ZnPd8Sb2 in R-3c
functional: DFT-r2SCAN
magnetization M: 0.00 Bohr magnetons per atom

NdO2H2Br in P2_1/m
functional: DFT-r2SCAN
remark: 4f moments left out
magnetization M: 0.00 Bohr magnetons per atom

ScBC in P6_3/mmc
functional: r2SCAN+rVV10
magnetization M: 0.00 Bohr magnetons per atom

LaY7Ta24N48 in Cm
functional: r2SCANh
magnetization M: 0.00 Bohr magnetons per atom

Bi3Ni2 in C2/m
functional: DFT-r2SCAN
magnetization M: 0.00 Bohr magnetons per atom

Pd3Se in Cmcm
functional: r2SCAN+rVV10
magnetization M: 0.00 Bohr magnetons per atom

Gd2Ni2O5 in P4/mmm
functional: r2SCAN+U
magnetization M: 0.00 Bohr magnetons per atom

Cu6Pt5 in R-3m
functional: DFT-r2SCAN
magnetization M: 0.00 Bohr magnetons per atom

Co12Ti2P7 in P-6
functional: DFT-r2SCAN
magnetization M: 0.35 Bohr magnetons per atom

α-Pd3Mg
functional: DFT-r2SCAN
magnetization M: 0.00 Bohr magnetons per atom

AlAu3Pd4 in I4/mmm
functional: DFT-r2SCAN
magnetization M: 0.00 Bohr magnetons per atom

AgDySb2 in P4/nmm
functional: r2SCAN+rVV10
remark: 4f moments left out
magnetization M: 0.00 Bohr magnetons per atom
measured: saturation moment per atom 2.525 μB (in a saturating field, in the basal plane, 2 K, magnetisation)

VNb2B6 in P6/mmm
functional: DFT-r2SCAN
magnetization M: 0.00 Bohr magnetons per atom

NiGa2O4 in Imma
functional: r2SCAN+U+rVV10
magnetization M: 0.00 Bohr magnetons per atom

Ag18Bi5TaSe18 in P1
functional: r2SCAN+rVV10
magnetization M: 0.00 Bohr magnetons per atom

Hf3Ge in P4_2/n
functional: DFT-r2SCAN
magnetization M: 0.00 Bohr magnetons per atom

Ga24PtB7N32 in P1
functional: DFT-r2SCAN
remark: the magnetic order is undecided
magnetization M: 0.02 Bohr magnetons per atom

Zn4Ti in Imma
functional: DFT-PBEsol
magnetization M: 0.00 Bohr magnetons per atom

MAX-phase GaZr2C
functional: DFT-r2SCAN
magnetization M: 0.00 Bohr magnetons per atom

Co2Zr6N in C2/m
functional: DFT-r2SCAN
remark: the magnetic order is undecided
magnetization M: 0.17 Bohr magnetons per atom

Al2Co in Fd-3m
functional: DFT-r2SCAN
magnetization M: 0.00 Bohr magnetons per atom

MgCaGeO4 olivine
functional: r2SCAN+rVV10
magnetization M: 0.00 Bohr magnetons per atom

In15RhTe8S16 in Cm
functional: HSEsol
magnetization M: 0.05 Bohr magnetons per atom

YGe2 in Cmmm
functional: DFT-PBEsol
magnetization M: 0.00 Bohr magnetons per atom

C15 Ni2Ca
functional: DFT-r2SCAN
remark: the magnetic order is undecided
magnetization M: 0.13 Bohr magnetons per atom

PbMgCdO4 in P4122
functional: DFT-r2SCAN
magnetization M: 0.00 Bohr magnetons per atom

ternary skutterudite Rh2Ge3S3 in R-3
functional: DFT-r2SCAN
magnetization M: 0.00 Bohr magnetons per atom

PdLaAs in P6_3/mmc
functional: DFT-PBEsol
magnetization M: 0.00 Bohr magnetons per atom

Zn16Sc2Ge in R3m
functional: DFT-r2SCAN
magnetization M: 0.00 Bohr magnetons per atom

α-lithium boron nitride
functional: r2SCAN+rVV10
magnetization M: 0.00 Bohr magnetons per atom

Al2CoMn in I4/mmm
functional: DFT-r2SCAN
remark: the magnetic order is undecided
magnetization M: 0.00 Bohr magnetons per atom

CdMgTe2 in P-4m2
functional: DFT-HSE06
magnetization M: 0.00 Bohr magnetons per atom